Computed values

[DFT (PBEsol)] LaCuOSe (lanthanum copper oxyselenide) (P4/nmm), (110) plane strained biaxially by -1%: strain perpendicular to the (110) plane = 0.829 %
[DFT (LDA)] Mo2W2NbTa (Amm2), (100) plane strained biaxially by +1.6%: near-Fermi-level density of states (DOS, window half-width ≈ 0.2 eV) = 0.498 states/eV per atom
[DFT (PBE)] AgZr2 (Cmcm): near-Fermi-level density of states (DOS, window half-width ≈ 0.4 eV) = 1.128 states/eV per atom, energy relative to the ordered I4/mmm structure = 127.3 meV/atom
[GFN1-xTB (tight binding)] CoNi3Si8 (Pmmm), +0.75% biaxial strain in the (001) plane: E_strain = 0.490 meV/atom, mean in-plane stress σ_∥ (positive = tensile) = 0.864 GPa
[GW (G0W0 from PBE)] zinc-blende SiGe, (001) biaxial strain, ε_∥ = +1.5%, ε_⊥ = 0: calculated direct gap E_g,dir = 1.937 eV
[DFT (PBEsol)] PdPtCoMn (Pmm2), ε_[100] = -0.5%, uniaxial: magnetic moment per atom = 0.00 μ_B/atom
[PBE+D3(BJ)] VMoS4 (P-6m2), (0001) plane strained biaxially by +1%: a = 3.176 angstrom, c = 11.77 angstrom, D_calc = 4.441 g/cm^3, average nearest-neighbor distance = 2.379 angstrom, distance from molybdenum to the closest atom in its first coordination shell = 2.404 angstrom, maximum distance from Mo to its first-shell neighbors = 2.404 angstrom
[DFT (PBE)] Cu4Ag2Ni (I4mm) (remark: doubtful: it includes the strain energy of another functional's geometry): E_f = 0.08 eV per atom
[PBE0] α-cadmium indium selenide, ε_[100] = -1.2%, uniaxial: calculated direct gap E_g,dir = 2.469 eV; vs measured: unstrained CdIn2Se4 (P-42m): smallest direct gap = 1.72 eV (photocurrent spectral response in a photoelectrochemical cell)
[DFT (PBE)] TiNiSi4 (Amm2), at 2 GPa: near-Fermi-level density of states (DOS, window half-width ≈ 0.2 eV) = 0.557 states/eV per atom
[DFT (PBE)] KNaSbNbO6 (F-43m), (110) biaxial strain, ε_∥ = +3%, ε_⊥ = 0: calculated electronic band gap = 1.55 eV
[DFT (PBE)] Zn2CdMgO4 (Amm2), ε = +2% along [100], all other strain components zero: average nearest-neighbor distance = 2.030 angstrom, distance from zinc to the closest atom in its first coordination shell = 2.004 angstrom, maximum distance from Zn to its first-shell neighbors = 2.086 angstrom